Calculated properties

Calculations on the (0001) surface of Cu4BaGe2 in R-3m with RPBE (remark: on (0001), with the saddle 0.30 eV below the gas) yield a barrier to splitting gaseous H2O in RPBE of 0.00 eV.
Calculations on Ga5Pt3Na2 in Ibam with r²SCAN yield a bulk modulus of 89 GPa.
Calculations on Ta5B6 in Cmmm with r²SCAN yield a magnetic moment of 0.00 μB/atom.
With r2SCAN+rVV10, we obtain for USbTe in P4/nmm a formation energy of -0.93 eV/atom.
With r²SCAN, we obtain for the (103) surface of Mo2Si in I4/mcm a work function of 4.31 eV.
With r²SCAN, we obtain for ZnSO4 in Pnma a density of 3.92 g/cm³, an energy above competing phases of -50 meV/atom and a cohesive energy of 4.16 eV/atom. When it is measured, the density is 3.8 g/cm³ and the cohesive energy is 2389 kJ/mol (atomisation enthalpy at 298 K).
With r²SCAN, we obtain for MgAg2GeSe4 in I-4 a magnetic moment of 0.00 μB/atom.
Calculations on Th2S3-type Ti2O3 with HSE yield a volume of 8.9 Å³/atom. In experiments on Ti2O3 (R-3c), the volume is 10.44 Å³/atom (diffraction).
Calculations on Sn7Pt8PdS8 in P1 with r²SCAN yield a formation energy of -0.54 eV/atom.
Calculations on BiGaTe in Pnma with r2SCAN+rVV10 yield a shear modulus of 19 GPa and a Young's modulus of 47 GPa.
With r²SCAN, we obtain for Fe6ScGe6 in P6/mmm a bulk modulus of 133 GPa.
Calculations on the (11-26) surface of Bi2AsSe in R-3m with r2SCAN+rVV10 yield a work function of 4.35 eV.
Calculations on the (100) surface of TiGe in P213 with r²SCAN yield a surface energy of 0.85 J/m2.
Calculations on the (211) surface of Mo8ClF47 in I4mm with r2SCAN+rVV10 yield a surface energy of 0.02 J/m2.
With HSE, we obtain for AlAg2BSe4 in I-4 a calculated least direct gap of 2.41 eV, a calculated band gap with spin-orbit coupling of 2.34 eV, a density of 5.39 g/cm³ and an energy above competing phases of 32 meV/atom.
With HSE, we obtain for Sn4Ca3SrO12 in Pm a calculated least direct gap of 4.10 eV.
Calculations on Ga4Sb3N in P-43m with r2SCAN, harmonic yield a lowest optical phonon at Γ (negative if imaginary) by r2SCAN of 61 cm⁻¹, a highest phonon at Γ without the LO shift by r2SCAN of 412 cm⁻¹, a lowest phonon among the waves that double the cell (negative if imaginary) by r2SCAN of -10 cm⁻¹, a most imaginary phonon (negative, or 0 if there is none) by r2SCAN of -10 cm⁻¹ and a top of the phonon spectrum by r2SCAN of 431 cm⁻¹.
With HSE06+D3, we obtain for AsTe7S16 in R-3m a magnetic moment of 0.00 μB/atom.
Calculations on HgAg2SiSe2S2 in C2 with r2SCAN+rVV10 yield a density of 5.93 g/cm³, an energy above competing phases of 43 meV/atom and a cohesive energy of 3.28 eV/atom.
Calculations on Pd4GaSi in Pmc21 with r²SCAN yield a density of 10.01 g/cm³, an energy above competing phases of -10 meV/atom, a cohesive energy of 4.66 eV/atom and a states at Fermi level of 0.24 per eV per atom.
Calculations on Cu2Al2TeSe3 in C2 with r2SCAN+rVV10 yield a density of 4.99 g/cm³, an energy above competing phases of 15 meV/atom and a cohesive energy of 3.93 eV/atom.
With r2SCAN+rVV10, we obtain for RhPrI in P-3m1 a formation energy of -1.14 eV/atom.
With HSE, we obtain for InBi3Se6 in Pm a calculated band gap of 1.11 eV. In the lab, Bi1.5In0.5Se3 (alloy, R-3m) shows a band gap of 0.6 eV (film, optical).
With r²SCAN, we obtain for Ca3Y4S8 in R-3m a shear modulus of 45 GPa and a Young's modulus of 110 GPa.